Calculated properties

## Ba₂CuPdSn₆ [Amm2, no. 38]
r²SCAN+SOC results
volume: 27 Å^3/atom

## Cd₃InGa₂Sb₃S₃ [Cm, no. 8]
DFT (r2SCAN) results
volume: 28 Å^3/atom

## NbNi₃ [Pm3̄m, no. 221]
DFT-PBEsol results
volume: 12 Å^3/atom
expt.: NbNi3 (Pmmn): volume 12.44 Å³/atom (diffraction)

## NiRu₃Cu₈ [P3̄m1, no. 164]
BEEF-vdW results
volume: 13 Å^3/atom

## Sr₂ThLi₂Se₅ [C2/m, no. 12]
SevenNet-l3i5 (machine-learned potential) results
volume: 27 Å^3/atom

## Li₃VTe₄ [P4̄3m, no. 215]
DFT (r2SCAN) results
volume: 36 Å^3/atom

## BaMg2O3 [Immm], +0.8% biaxial strain in the (100) plane
rigid-ion Morse (force field) results
volume: 13 Å^3/atom

## MgNb₂S₆ [C2/m, no. 12]
DFT-PBEsol results
volume: 25 Å^3/atom

## Ba₂AuSb [R3̄m, no. 166]
PET-MAD-S 1.6+D3(BJ) (machine-learned potential) results
volume: 34 Å^3/atom

## ordered Mg₀.₂₅Cd₀.₇₅Te [P3m1, no. 156]
MACE-MPA-0 (machine-learned potential) results
volume: 36 Å^3/atom

## Sc₂IrAg [Immm, no. 71]
hybrid DFT (HSE06) results
volume: 18 Å^3/atom

## Sn₂Ge₂S₃Se [Cm, no. 8], (001)-plane biaxial strain: +1%
PET-OMat-S (machine-learned potential) results
volume: 25 Å^3/atom

## LaAuGa6 [P4/mmm], at 5 GPa
DFT-PBEsol results
volume: 18 Å^3/atom

## Zr₃TaN [Pm3̄m, no. 221]
DFT (LDA) results
volume: 17 Å^3/atom

## gallium monoxide (GaO) [F4̄3m, no. 216]
SevenNet-l3i5 (machine-learned potential) results
volume: 14 Å^3/atom

## magnesium hexafluorostannate (MgSnF₆) [R3̄, no. 148]
hybrid DFT (HSE06) results
volume: 15 Å^3/atom